Calculations on Zr$_2$SrBaO$_6$ (P4/mmm) (+4.5% shear strain between [100] and [001]) with PBEsol yield an average nearest-neighbor distance ⟨d$_{NN}$⟩ of 2.232 angstrom, a shortest Sr–neighbor distance in the first coordination shell of 2.800 angstrom and a largest Sr–ligand distance in the first coordination shell of 3.001 angstrom.
Calculations on InSc$_5$N$_6$ (Cmmm) (+1% biaxial strain in the (100) plane) with r2SCAN yield a cell volume per atom of 11.8 Å^3/atom.
Calculations on zinc-blende SiGe (F-43m) with PBE yield a cell volume per atom of 22.0 Å^3/atom.
Calculations on VNb$_2$TaO$_{10}$ (Pm) (+1% uniaxial strain along [010]) with r2SCAN yield a conduction-band effective mass of 2.23 m0.
With PBEsol, we obtain for hawleyite (cadmium sulfide) (remark: doubtful) a total (electronic + ionic) dielectric constant of 10.0. In the lab, CdS (P63mc) shows a static permittivity of 8.7 (300 K).
With TASK, we obtain for GaAl3N4 (P-4m2) (-3.6% biaxial strain in the (110) plane, other dimensions held) a calculated band-gap energy of 4.43 eV. Experiment gives GaAl3N4 (alloy, P63mc) a band gap of 5.2 eV (film, doped, 295 K, photoluminescence).
With LDA, we obtain for titanium orthosilicate (Cmmm) a conduction-band effective mass of 0.82 m0.
Calculations on L21 InCu$_2$La with PET-OMat-S (machine-learned potential) (remark: without LO-TO splitting) yield a highest optical phonon frequency at Γ of 145 cm⁻¹.
Calculations on ReTaSe$_4$ (P$\bar{6}$m2) (on the lattice of TiReSe4) with revTPSS yield a DOS near E$_F$ (about ±0.2 eV) of 0.749 states/eV per atom.
Calculations on ordered NaCl$_{0.2}$Br$_{0.8}$ (I4/mmm) with PBE yield an enthalpy of formation of -1.68 eV per atom.
With LDA, we obtain for ZnNi$_4$Mn$_2$Ge (C2/m) (+1.2% uniaxial strain along [001]) a magnetization M of 1.02 μ_B/atom.
Calculations on Zr3HfO8 (P4/mmm) (at 4.5 GPa) with r2SCAN yield a relative volume variation of -1.662 %.
Calculations on a sheet of TiSnS4 (-3% biaxial strain in its plane) with PBE yield an electron work function of 6.13 eV.
With PBEsol, we obtain for SiCO$_4$ (Cc) a calculated minimum direct band gap of 6.811 eV.
With PBE+D3(BJ), we obtain for PtHfSe$_4$ (C2/m) a cell volume per atom of 22.7 Å^3/atom.
With PBEsol, we obtain for ordered PbTe$_{0.25}$Se$_{0.75}$ (Pm$\bar{3}$m) (-1.2% uniaxial strain along [111]) an a of 6.178 angstrom, a ρ of 8.405 g/cm3, an average nearest-neighbor distance ⟨d$_{NN}$⟩ of 3.089 angstrom, a shortest Pb–neighbor distance in the first coordination shell of 3.089 angstrom, a largest Pb–ligand distance in the first coordination shell of 3.089 angstrom and a mean ε$_{trans}$ of 0.504 %.